Formula	Space group	Case	Functional	Remark	Result	observed
WMoN2	P-3m1	+1.5% uniaxial strain along [1-100]	DFT (PBEsol)	-	lattice constant a 2.862 Å; c 5.673 Å; ρ_calc 12.83 g/cm^3; average distance from each atom to its closest neighbor 2.168 Å; min. N–1NN distance 2.166 Å; first-shell N bond distance (max.) 2.179 Å	-
InScAl₂O₆	I4̄2m, #121	-	DFT (PBEsol)	without LO-TO splitting	top zone-centre optical mode 876 1/cm	-
Mo₃TaS₆Se₂	P3m1, #156	-	PBE+D3(BJ)	-	ρ_calc 6.218 g/cm^3; average distance from each atom to its closest neighbor 2.439 Å; lattice constant a 3.220 Å; c 24.36 Å; mean distance between the tantalum site and the 6 closest atoms 2.450 Å	-
Sn₃Se₄Te₂	P3̄m1, #164	(0001) in-plane biaxial strain of +2%	PBE+D3(BJ)	-	energy relative to the unstrained structure 4.668 meV/atom; mean in-plane stress (negative in compression) 1.179 GPa	-
TiSnSi₂O₈	P4̄m2, #115	-	DFT (LDA)	doubtful	reciprocal of the direction-averaged inverse hole effective mass 1.762 m₀	-
Si8C3Ge5	Cm	+1.2% biaxial strain in the (001) plane	DFT (PBEsol)	doubtful	energy relative to the unstrained structure 2.574 meV/atom	-
InGa₂Sb₂As	Imm2, #44	-	PET-OMat-S (machine-learned potential)	-	E_f -0.18 eV atom⁻¹	-
ordered ZnS₀.₅Se₀.₅	P4̄m2, #115	uniaxial strain ε = +2.4% along [001]	DFT (PBE)	-	ε(0) 10.3	-
Pb₂PdO₃	Immm, #71	-	DFT (PBE)	-	ρ_calc 9.784 g/cm^3; average distance from each atom to its closest neighbor 2.213 Å; lattice constant a 3.622 Å; b-axis length 4.077 Å; c 13.07 Å; mean distance between the lead site and the 7 closest atoms 2.680 Å	-
Co2Ni2As3P	Pmm2	at 20 GPa	DFT (r2SCAN)	-	near-Fermi-level density of states (DOS, window half-width ≈ 0.2 eV) 0.510 states/eV per atom	-
ZnAg₂Sn	Fm3̄m, #225	-	DFT (PBE)	without LO-TO splitting	top zone-centre optical mode 112 1/cm	-
MoVSn₂S₈	C2/m, #12	-	MACE-MPA-0 (machine-learned potential)	-	E_f -0.50 eV atom⁻¹	-
Cd3BeZnSeTe4	C222	-	PET-OMat-S (machine-learned potential)	-	E_f -0.46 eV atom⁻¹	-
CdGa₂GeN₄	I4̄, #82	(001) in-plane biaxial strain of +1.5%	DFT (PBEsol)	-	lattice constant a 4.660 Å; c 9.080 Å; ρ_calc 6.408 g/cm^3; average distance from each atom to its closest neighbor 1.951 Å; min. Ge–1NN distance 1.895 Å; first-shell Ge bond distance (max.) 1.895 Å	-
antifluorite dilithium telluride	Fm3̄m, #225	at a pressure of 1 GPa	GW (G₀W₀@PBE)	-	calculated direct band gap 4.719 eV	-
LaGdB₈C₄	I4/mmm, #139	-	PET-OMat-S (machine-learned potential)	-	E_f 0.00 eV atom⁻¹	-
Ag₂Cd	I4/mmm, #139	-	PET-OMAD-S (machine-learned potential)	-	volume 17.6 Å3/atom	-
Ga₄ScAlN₆	Cm, #8	uniaxial strain ε = -2.4% along [001]	PET-MAD-S 1.6 (machine-learned potential)	-	volume 11.6 Å3/atom	-
beta-copper aluminum dioxide	-	(010) in-plane biaxial strain of +2%	rigid-ion Morse (force field)	doubtful: it relaxed to a cell whose proportions differ from the given one's by over 8%	volume 9.4 Å3/atom	unstrained CuAlO2 (R-3m): volume 10.04 Å³/atom (diffraction)
YAlO3	I4/mcm	-	DFT (PBEsol)	-	lattice constant a 5.188 Å; c 7.421 Å; ρ_calc 5.449 g/cm^3; average distance from each atom to its closest neighbor 1.961 Å	YAlO3 (Pnma): density 5.37 g/cm³ (298 K, Ce-activated)
antifluorite Mg2Sn	Fm-3m	at 3 GPa	PBE0	-	calculated VBM–CBM gap 0.90 eV	Mg2Sn (antifluorite, Fm-3m) at ambient pressure: band gap 0.35 eV
SrBiO₂I	Cmcm, #63	uniaxial strain ε = -1.5% along [100]	PBEsol+D3	-	volume 21.8 Å3/atom	unstrained SrBiO2I (Cmcm): volume 22.80 Å³/atom (diffraction)
Mg₃Mn₂₀P₆	Fm3̄m, #225	-	DFT (PBE)	-	E_f -0.21 eV atom⁻¹	-
InPN2	P3m1	-	DFT (PBE)	doubtful: it includes the strain energy of another functional's geometry	E_f 0.40 eV atom⁻¹	-
Ba2FeSnO6	P4/mmm	-	MACE-MPA-0 (machine-learned potential)	-	elastic modulus C44 70.22 GPa	-
manganese disulphide (MnS₂)	Pnnm, #58	uniaxial strain ε = -0.75% along [100]	DFT (r2SCAN)	-	near-Fermi-level density of states (DOS, window half-width ≈ 0.2 eV) 0.206 states/eV per atom; maximum spin magnetic moment on a single atom 1.444 μB	unstrained MnS2 (pyrite, Pa-3): ordered moment 5 μB (for Mn)
Sn₂GeSiO₈	Pm, #6	(001) in-plane biaxial strain of +1.5%	DFT (PBE)	-	first-shell Si bond distance (max.) 1.947 Å; (001) out-of-plane strain -1.666 %	-
Ni₃Au₄	Cm, #8	AFM stacking of FM (010) layers	DFT (PBEsol)	doubtful: a label or description may not fit the structure that was computed	volume 14.2 Å3/atom	-
TaNbAsP	Cm, #8	-	DFT (r2SCAN)	doubtful: it includes the strain energy of another functional's geometry	E_f -0.88 eV atom⁻¹	-
HgAg₃	Pm3̄m, #221	cell parameters taken from HgTi₃	PET-OMAD-S (machine-learned potential)	-	bulk modulus B_0 124 GPa	-
ordered ReS₁.₅Te₀.₅	P3m1, #156	-	DFT (PBE)	doubtful: it includes the strain energy of another functional's geometry	E_f -0.14 eV atom⁻¹	-
ZrCo₆Ge₃Si₃	P6̄m2, #187	-	MACE-MPA-0 (machine-learned potential)	-	volume 12.8 Å3/atom	-